First-principles data

W3TiS2Se6 (space group Pm) by PBE+D3(BJ) -> volume 19.5 Å³/atom
BaSb2Cr2O8 (space group R-3) by PBE+U -> formation energy -2.14 eV/atom
Pb3C2Ge (space group #156) by rev-vdW-DF2 -> volume 23.1 Å³/atom
Na2SiO3 (space group #36), -1% equibiaxial strain in (010) by DFT (PBEsol) -> longest distance from O to its first shell of neighbours 1.691 Å, strain normal to the (010) plane 0.825 %
RhCo3 (space group #166) by PET-OMat-S (machine-learned potential) -> shear modulus (Hill average) 104.0 GPa, Young's modulus (Hill average) 263.2 GPa, elastic constant C11 361.1 GPa, elastic constant C12 118.2 GPa, elastic constant C13 87.85 GPa, elastic constant C33 369.8 GPa
CuPbAl2S5 (space group #156) by rev-vdW-DF2 -> density of states within about 0.2 eV of the Fermi level 0.490 states/eV per atom
TaNb2VC2 (space group #8), +1.2% [100] uniaxial strain by SCAN -> density of states within about 0.2 eV of the Fermi level 0.316 states/eV per atom
RuNi (space group #166), +1% equibiaxial strain in (0001) by DFT (PBEsol) -> density of states within about 0.2 eV of the Fermi level 1.351 states/eV per atom, mean Fermi velocity 3.657 10⁵ m/s, energy relative to the unstrained cell 4.341 meV/atom, mean in-plane stress, positive in tension 5.878 GPa
TiNbGeSi3 (space group #5) by SevenNet-0 (machine-learned potential) -> formation energy -0.53 eV/atom
SnPbSTe (space group #160) by MACE-MPA-0 (machine-learned potential) -> elastic constant C11 42.32 GPa, elastic constant C12 46.61 GPa, elastic constant C13 6.92 GPa, elastic constant C33 9.33 GPa, elastic constant C44 8.12 GPa
W3SnS8 (space group #187) by PBE+D3(BJ) -> volume 18.4 Å³/atom
zircon-type LuVO4 (space group I41/amd) by DFT (PBE) -> lowest optical phonon at the zone centre (negative if imaginary) 99.19 cm⁻¹
α-SnO, +1.2% equibiaxial strain in (001) by PBE+D3(BJ) -> lattice constant a 3.884 Å, lattice constant c 4.708 Å, density 6.298 g/cm³, mean distance to the nearest neighbour 2.255 Å, shortest distance from O to its first shell of neighbours 2.255 Å, longest distance from O to its first shell of neighbours 2.255 Å; vs experiment: unstrained SnO (P4/nmm): a = 3.802, c = 4.836 Å (diffraction); unstrained SnO (tetragonal, P4/nmm): density 6.446 g/cm³
Mg4ZrN4 (space group #215) by DFT (PBE) -> lattice constant a 4.941 Å, density 3.365 g/cm³, mean distance to the nearest neighbour 2.119 Å
Ag (space group Fm-3m), at 9 GPa by rSCAN -> density of states within about 0.2 eV of the Fermi level 0.244 states/eV per atom, mean Fermi velocity 15.10 10⁵ m/s
InGa2N3 (space group I-4m2) by PBE0@PBE -> theoretical smallest direct gap 2.424 eV